Simulation summary

Compound & Symmetry & System & Functional & Remark & Result & experimental value \\
\hline
epsilon-elemental iron & - & -3% uniaxial strain along [11-20] & PET-OMAD-S (machine-learned potential) & - & frequency of the lowest Γ-point optical mode (negative values denote imaginary frequencies) 243.8 1/cm & - \\
Ta2MnMg2O8 & C2/c, no. 15 & - & PBE+U & - & a 19.45 angstrom; lattice constant b 6.034 angstrom; c-axis length 5.222 angstrom; lattice parameter β (conventional cell) 90.50 deg & - \\
ZnMnS2 & Cm, no. 8 & +0.5% biaxial strain in the (001) plane & DFT-PBE & - & net spin moment 0.0 Bohr magnetons per atom & - \\
InVTe3 & P3m1 & - & PBE+D3(BJ) & - & volume per atom 29 Å^3/atom & - \\
TaY2AsO8 & Cm, no. 8 & -3% biaxial strain in the (100) plane & DFT-PBE & - & strain energy 20.19 meV per atom; average in-plane stress (tensile positive) -8.760 GPa & - \\
La2Zr2O7 & Fd-3m & - & DFT (LDA) & - & calculated band-gap energy 3.8 eV & - \\
ordered YCI0.5Br0.5 & - & 2D form & SCAN & doubtful: the k-mesh, or the interpolation on it, may be too coarse & density of states within about 0.2 eV of the Fermi energy 0.304 states/eV per atom & - \\
FeCoPtNi & Pmmm & -2% uniaxial strain along [010] & DFT-PBEsol & - & volume per atom 12 Å^3/atom & - \\
MnFe3 & C2/m & -1% biaxial strain in the (001) plane & PET-OMat-S (machine-learned potential) & - & volume per atom 11 Å^3/atom & - \\
Al5NP4 & Imm2, no. 44 & +1.6% uniaxial strain along [010], other dimensions held & DFT-PBE & - & electron band mass 0.46 m₀ & - \\
MgGe2SnS5 & P3m1, no. 156 & - & rev-vdW-DF2 & - & volume per atom 21 Å^3/atom & - \\
AlGa2As3 & Imm2, no. 44 & +1.6% biaxial strain in the (001) plane, other dimensions held & PBE+D3(BJ) & without LO-TO splitting & highest optical phonon frequency at Γ 348 1/cm & - \\
Ga4N & Pm-3m, no. 221 & on the lattice of Ni4N & DFT-PBE & - & mean nearest-neighbour distance 2.020 angstrom; average first-shell bond length around the Ga site 2.380 angstrom & - \\
PbSi2C2Sn & P3m1, no. 156 & - & DFT-PBEsol & - & density of states within about 0.2 eV of the Fermi energy 0.291 states/eV per atom & - \\
SnLi2BaSe4 & I-42m, no. 121 & - & DFT-PBE & - & formation energy -1.2 eV atom⁻¹ & - \\
ordered In0.6Al0.4P & I-4m2, no. 119 & - & HSE03 & - & calculated band-gap energy 1.9 eV & In0.6Al0.4P (alloy, P63mc): band gap 2.23 eV (nanostructure, 300 K, photoluminescence) \\
ZnAu2O4 & I41/amd, no. 141 & - & revPBE+D3(BJ) & - & volume per atom 14 Å^3/atom & - \\
sulvanite copper niobium sulfide & - & - & DFT-PBEsol & - & low-frequency dielectric constant 7 & - \\
VMo3S2Te6 & Pmm2, no. 25 & +1.5% biaxial strain in the (010) plane & rev-vdW-DF2 & - & distance from tellurium to the furthest atom in its first coordination sphere 2.783 angstrom; strain along the (010) plane normal -1.313 % & - \\
Mg2AsCl & P3m1, no. 156 & - & r2SCAN+D3(BJ) & - & electron band mass 0.26 m₀ & - \\
Sn3CaSe2S2 & P4/mmm, no. 123 & -1% biaxial strain in the (001) plane & DFT (LDA) & - & volume per atom 24 Å^3/atom & - \\
W2VKO8 & Imma, no. 74 & - & PBE+U & - & largest on-site spin moment 1.850 μ_B & - \\
ordered Hf0.25Ti0.75O2 & Pmmm, no. 47 & +1.6% uniaxial strain along [010] & PET-OMAD-S+D3(BJ) (machine-learned potential) & - & strain energy 3.253 meV per atom; uniaxial stress (tension positive) 6.067 GPa & - \\
Li4ZrTiSi2O10 & P4mm & -1.2% biaxial strain in the (001) plane & DFT-PBEsol & - & mh* (harmonic average over directions) 1.555 m₀; strain energy 1.847 meV per atom; average in-plane stress (tensile positive) -2.337 GPa & - \\